{"compound": "orthorhombic Mo₂Ru₂CoIrSi₆", "space_group": "Fmm2, #42", "method": "HISS", "average volume per atom [A^3/atom]": 14.8}
{"compound": "TaMoW8", "space_group": "P-1", "method": "PET-MAD-S 1.6 (machine-learned potential)", "average volume per atom [A^3/atom]": 16.1}
{"compound": "monoclinic SnGe₃SeTe₃", "space_group": "Pm, #6", "system": "(001) plane strained biaxially by -1.5%", "method": "r2SCAN+rVV10", "average volume per atom [A^3/atom]": 27.6}
{"compound": "tetragonal WCuNi₂", "space_group": "I4̄m2, #119", "method": "EAM (force field)", "remark": "doubtful: it relaxed to a cell whose proportions differ from the given one's by over 8%", "average volume per atom [A^3/atom]": 12.1}
{"compound": "rhombohedral Ca₄N₂ClI", "space_group": "R3̄m, #166", "system": "(112̄0) plane strained biaxially by +1.2%", "method": "DFT (PBEsol)", "average volume per atom [A^3/atom]": 20.6}
{"compound": "cubic CuBC₄N₄", "space_group": "P4̄3m, #215", "method": "TPSS", "average volume per atom [A^3/atom]": 16.1}
{"compound": "hexagonal MoN₂", "space_group": "P6₃/mmc, #194", "system": "under 5 GPa", "method": "DFT (r2SCAN)", "average volume per atom [A^3/atom]": 9.3}
{"compound": "trigonal In₄Al₂P₃Sb₃", "space_group": "P3m1, #156", "system": "uniaxially strained by +1.6% along [112̄0]", "method": "DFT (PBEsol)", "average volume per atom [A^3/atom]": 28.2}
{"compound": "γ-CuI", "method": "DFT (PBEsol)", "average volume per atom [A^3/atom]": 26.2, "expt.": "volume = 27.74 Å³/atom (diffraction)"}
{"compound": "hexagonal SiSe₂", "space_group": "P6₃22, #182", "method": "rev-vdW-DF2", "average volume per atom [A^3/atom]": 34.9, "expt.": "SiSe2 (Ibam): volume = 28.25 Å³/atom (diffraction)"}
{"compound": "cubic NbTa₂", "space_group": "Fd3̄m, #227", "method": "hybrid DFT (HSE06)", "average volume per atom [A^3/atom]": 18.7}
{"compound": "tetragonal MgAt₂", "space_group": "P4₂/nmc, #137", "method": "HSE06+D3", "average volume per atom [A^3/atom]": 44.7}
{"compound": "rhombohedral Rb₃YBr₆", "space_group": "R3̄, #148", "method": "DFT (r2SCAN)", "average volume per atom [A^3/atom]": 41.3}
{"compound": "BiTeS", "space_group": "P1", "method": "DFT (LDA)", "average volume per atom [A^3/atom]": 30.1}
{"compound": "tetragonal ordered Ta₁.₅Nb₀.₅Mo", "space_group": "P4/mmm, #123", "method": "DFT (PBEsol)", "average volume per atom [A^3/atom]": 16.7}
{"compound": "rhombohedral ZnGeN₂", "space_group": "R3̄m, #166", "method": "PET-OMAD-S+D3(BJ) (machine-learned potential)", "average volume per atom [A^3/atom]": 9.3, "expt.": "ZnGeN2 (Pna21): volume = 11.40 Å³/atom (diffraction)"}
{"compound": "MgHgZnS3", "space_group": "Cm", "method": "DFT (PBEsol)", "average volume per atom [A^3/atom]": 22.2}
{"compound": "Cu2HgTiS4", "space_group": "I-42m", "method": "PBE0", "average volume per atom [A^3/atom]": 20.4}
{"compound": "cubic Nb₃Ru", "space_group": "Fm3̄m, #225", "system": "under 10 GPa", "method": "DFT (r2SCAN)", "average volume per atom [A^3/atom]": 15.9}
{"compound": "hexagonal CuZnIn₂", "space_group": "P6₃/mmc, #194", "method": "DFT (r2SCAN)", "average volume per atom [A^3/atom]": 19.8}
{"compound": "SrCaTe2", "space_group": "R-3m", "method": "mBEEF", "average volume per atom [A^3/atom]": 35.8}
{"compound": "rhombohedral NaSbTe₂", "space_group": "R3m, #160", "method": "HSE03", "average volume per atom [A^3/atom]": 32.1}
{"compound": "tetragonal HfOSe", "space_group": "P4/nmm, #129", "method": "DFT (PBEsol)", "average volume per atom [A^3/atom]": 14.3}
{"compound": "tetragonal Ni₂AuCu", "space_group": "P4/mmm, #123", "method": "r2SCAN-L", "average volume per atom [A^3/atom]": 12.8}